tetragonal Al₄CuRu in I422 by PET-OMat-S (machine-learned potential) -> heat of formation -0.32 eV atom⁻¹
rhombohedral CNNbTi in R3m by revTPSS (remark: doubtful: it includes the strain energy of another functional's geometry) -> heat of formation -1.20 eV atom⁻¹
monoclinic GaInO₃ by MACE-MPA-0 (machine-learned potential) -> heat of formation -1.89 eV atom⁻¹
delta-HfN by DFT (PBEsol) -> heat of formation -1.95 eV atom⁻¹ [measured: formation enthalpy = -373.6 kJ/mol, or -1.936 eV/atom (298 K, Kubaschewski thermochemical tables)]
Ba2TiZrO6 in P4/mmm by SCAN -> heat of formation -3.59 eV atom⁻¹
orthorhombic ordered Mg₀.₅Zn₀.₅SnO₃ in Pmc2₁ by DFT (r2SCAN) (remark: doubtful: it includes the strain energy of another functional's geometry) -> heat of formation -2.04 eV atom⁻¹
trigonal GaN₂Y in P3m1 by PET-OMAD-S (machine-learned potential) -> heat of formation -0.94 eV atom⁻¹
rhombohedral LaO₆Ru₂Sb in R3 by DFT (PBEsol) (remark: doubtful: it includes the strain energy of another functional's geometry) -> heat of formation -1.57 eV atom⁻¹
trigonal C₃Si₂Ti in P3m1 by PET-OMAD-S (machine-learned potential) (remark: doubtful: it includes the strain energy of another functional's geometry) -> heat of formation 0.30 eV atom⁻¹
Si2CGe in P3m1 by LDA+SOC (remark: doubtful: it includes the strain energy of another functional's geometry) -> heat of formation 0.37 eV atom⁻¹
BiSb3Te6 in R3m by PET-OMat-S+D3(BJ) (machine-learned potential) -> heat of formation -0.15 eV atom⁻¹
chalcopyrite CuInSe2 in I-42d by DFT (r2SCAN) -> heat of formation -0.56 eV atom⁻¹ [measured: formation enthalpy = -200 kJ/mol]
monoclinic GeNi₃PdSi₃ in Pm by DFT (r2SCAN) -> heat of formation -0.41 eV atom⁻¹
trigonal Gd₄Mn₂P₅ in P3̄m1 by PBE+U -> heat of formation -1.22 eV atom⁻¹
WMoO6 in P21/m, P21/m order with 0% unlike pairs by rev-vdW-DF2 -> heat of formation -2.15 eV atom⁻¹
In2PAs in Pmn21 by SCAN -> heat of formation -0.32 eV atom⁻¹
rhombohedral As₆Ga₇P in R3 by DFT (PBEsol) -> heat of formation -0.33 eV atom⁻¹
rhombohedral Na₂NbO₆P in R32 by MACE-MPA-0+D3(BJ) (machine-learned potential) -> heat of formation -2.08 eV atom⁻¹
cubic P₄Si₃ in I4̄3d by PET-OMat-S (machine-learned potential) -> heat of formation 0.01 eV atom⁻¹
orthorhombic Ge₄Ni₃Ru₅ in Pmm2 by vdW-DF (remark: doubtful: it includes the strain energy of another functional's geometry) -> heat of formation 0.15 eV atom⁻¹
monoclinic Cr₅MnO₁₂ in C2 by PBE+U -> heat of formation -1.86 eV atom⁻¹
rhombohedral Cr₃Mo₃Si₂ in R32 by DFT (r2SCAN) -> heat of formation -0.18 eV atom⁻¹
trigonal CN₂V₆ in P312 by DFT (PBE) (remark: doubtful: it includes the strain energy of another functional's geometry) -> heat of formation -0.84 eV atom⁻¹
trigonal PtS₂Se₄Ti₂ in P3m1 by rev-vdW-DF2 -> heat of formation -0.95 eV atom⁻¹